B3LYP gives In3P2Sb (space group I-4m2) (at 3 GPa) a calculated smallest direct gap of 1.094 eV. PET-OMAD-S (machine-learned potential) predicts that Ca3Sn2Cu2As4 (space group P-3m1) has a shear modulus (Hill average) of 30.76 GPa, a Young's modulus (Hill average) of 75.68 GPa, an elastic constant C11 of 113.6 GPa, an elastic constant C12 of 37.03 GPa, an elastic constant C13 of 21.49 GPa and an elastic constant C33 of 59.47 GPa. PBEsol predicts that ScNi2Si (space group P63/mmc) has a resistivity at 300 K of 14 μΩ cm. LDA predicts that In2GaAlSb4 (space group Amm2) has a highest zone-centre vibration of the computed cell of 306.7 cm⁻¹ and an energy of mixing from In3AlSb4 and Ga3AlSb4 in the Amm2 structure of 5.682 meV/atom. PBEsol gives hexagonal La2O3 (space group P-3m1) (-3% uniaxial strain along [11-20]) an energy relative to the unstrained cell of 4.359 meV/atom and a uniaxial stress, positive in tension of -2.892 GPa. HISS+SOC gives AgCuGa2Se4 (space group I-42m) an electron effective mass of 0.13 m_e. HSE06 gives La2Se3 (space group Fddd) a volume of 35 Å³/atom. HSE06+BSE gives NaAlSiO4 (space group I-4) a binding energy of the lowest direct exciton of 1.161 eV and a refractive index at 589 nm with excitons of 1.614. In the lab, NaAlSiO4 (nepheline, P63) shows a refractive index of 1.537 (at 589 nm). HISS+SOC gives K2Li4PSb (space group Pmm2) an electron effective mass of 0.31 m_e. LDA predicts that Ca2Zn2Al (space group Immm) (remark: without LO-TO splitting) has a highest zone-center phonon of 318 cm-1. HSE06+D3(BJ) gives CaBi2S4 (space group R-3m) an electron effective mass of 0.29 m_e. HSE06+D3 predicts that SO2 (space group P212121) (+4.5% shear strain between [001] and [010]) (remark: without LO-TO splitting) has a highest zone-center phonon of 1364 cm-1. Measurements on unstrained SO2 (Aea2) find a highest zone-centre phonon of 1322 cm⁻¹ (infrared absorption). r²SCAN+SOC gives Co2NiAl (space group P4/mmm) (at 12 GPa) a calculated band gap of 0.0 eV. HSE06 gives BeCd2Zn3Te6 (space group P3m1) a density of 5.531 g/cm³, a mean distance to the nearest neighbour of 2.644 Å, a lattice constant a of 4.374 Å, a lattice constant c of 21.67 Å and a mean distance from the Be site to its 4 nearest neighbours of 2.572 Å. PET-MAD-S 1.6 (machine-learned potential) gives SrB2C2 (space group I4/mcm) a mean lattice thermal conductivity at 300 K of 33.24 W/(m K), a lattice thermal conductivity across the c axis at 300 K of 43.37 W/(m K), a lattice thermal conductivity along the c axis at 300 K of 13.00 W/(m K) and a mean lattice thermal conductivity at 300 K with a single isotope of each element of 36.19 W/(m K). HSE06 predicts that TiTaNb2 (space group Pmmm) has a volume of 18 Å³/atom. GFN1-xTB (tight binding) gives InAl4PAs4 (space group Cm) a volume of 22 Å³/atom. Hartree-Fock gives Cs2KMoF6 (space group Fm-3m) a largest spin moment on one atom of 2.145 μB. PBEsol gives K2Zn2STe2 (space group C2/m) a volume of 29 Å³/atom. SevenNet-l3i5 (machine-learned potential) predicts that CsNaMg2Sb2 (space group P-3m1) has an elastic constant C44 of 9.75 GPa, a Poisson's ratio (Hill average) of 0.290, a longitudinal speed of sound in a polycrystal of 2.689 km/s, a transverse speed of sound in a polycrystal of 1.463 km/s and an elastic Debye temperature of 152.0 K. PBEsol gives HfPb2 (space group Cmcm) a calculated band gap of 0.0 eV. HSE12s predicts that PdCu2 (space group Fd-3m) has a volume of 13 Å³/atom. PET-OMat-S (machine-learned potential) predicts that GeSi3C6 (space group Cm) (at 10 GPa) (remark: without LO-TO splitting) has a highest zone-center phonon of 1072 cm-1. r²SCAN+rVV10 gives ScTiFe4 (space group F-43m) (remark: doubtful) a density of states within about 0.2 eV of the Fermi level of 0.388 states/eV per atom, a spin polarisation near the Fermi level of -16.43 % and a largest spin moment on one atom of 2.518 μB.